At the PBEsol level, TiNi₂Al (Fm3̄m, cubic) shows a DOS within ~0.2 eV of EF of 0.849 states/eV per atom and an average Fermi velocity of 2.917 10⁵ m/s.
According to PBEsol, CaCu5-type lanthanum pentanickel (P6/mmm, hexagonal) (biaxially strained by +1.6% in the (0001) plane) has a DOS within ~0.2 eV of EF of 1.049 states/eV per atom, a spin polarization ratio near the Fermi energy of -25.74 %, a largest single-site spin moment (m_max) of 0.340 Bohr magnetons, a total energy per atom referenced to zero strain of 5.638 meV atom⁻¹ and a mean in-plane stress σ∥ (positive = tensile) of 4.110 GPa.
At the r2SCAN level, hcp iridium (P6₃/mmc, hexagonal) shows a DOS within ~0.2 eV of EF of 1.167 states/eV per atom, an average Fermi velocity of 5.522 10⁵ m/s, a G_Hill of 154.2 GPa, an aggregate Young's modulus Y (VRH) of 407.0 GPa, a structural energy difference ΔE relative to the fcc phase of 88.16 meV atom⁻¹ and a Poisson's ratio from the Hill-averaged bulk and shear moduli of 0.320. As measured, Ir (Fm-3m) has a shear modulus of 209.86 GPa, a Young's modulus of 528 GPa and a Poisson's ratio of 0.26.
According to SCAN, Sr2ZrIrO6 (P4/mmm) (remark: doubtful) has a DOS within ~0.2 eV of EF of 0.256 states/eV per atom and a largest single-site spin moment (m_max) of 0.667 Bohr magnetons.
According to r²SCAN+rVV10, InB₂As₃ (Fmm2, orthorhombic) has a DOS within ~0.2 eV of EF of 0.072 states/eV per atom.
According to PBEsol, Co₇Ni (Pmm2, orthorhombic) (biaxially strained by -0.75% in the (001) plane) has a DOS within ~0.2 eV of EF of 0.803 states/eV per atom, a spin polarization ratio near the Fermi energy of -59.55 %, a largest single-site spin moment (m_max) of 1.579 Bohr magnetons, a total energy per atom referenced to zero strain of 1.664 meV atom⁻¹ and a mean in-plane stress σ∥ (positive = tensile) of -3.438 GPa.
According to PBE, Sn₃Ge₄C (P3m1, trigonal) (biaxially strained by -2.25% in the (101̄0) plane) has a DOS within ~0.2 eV of EF of 0.131 states/eV per atom, a total energy per atom referenced to zero strain of 10.90 meV atom⁻¹ and a mean in-plane stress σ∥ (positive = tensile) of -3.012 GPa.
According to WC, Li₄CoZnIn₂ (R3m, rhombohedral) (biaxially strained by -1.6% in the (101̄0) plane) has a DOS within ~0.2 eV of EF of 0.444 states/eV per atom, a total energy per atom referenced to zero strain of 2.727 meV atom⁻¹ and a mean in-plane stress σ∥ (positive = tensile) of -1.944 GPa.
According to WC, TiCoNi₂Al₂ (Amm2, orthorhombic) (under 4 GPa) has a DOS within ~0.2 eV of EF of 0.625 states/eV per atom.
At the PBEsol level, a sheet of V2GeO2 shows a DOS within ~0.2 eV of EF of 0.866 states/eV per atom, a spin polarization ratio near the Fermi energy of 51.08 % and a largest single-site spin moment (m_max) of 0.934 Bohr magnetons.
According to LDA, Sc₂TaBiN₄ (P6̄m2, hexagonal) has a DOS within ~0.2 eV of EF of 0.256 states/eV per atom.
At the r2SCAN level, Ge₃C (P3m1, trigonal) (biaxially strained by +0.8% in the (0001) plane) shows a DOS within ~0.2 eV of EF of 0.124 states/eV per atom, a total energy per atom referenced to zero strain of 1.442 meV atom⁻¹ and a mean in-plane stress σ∥ (positive = tensile) of 1.726 GPa.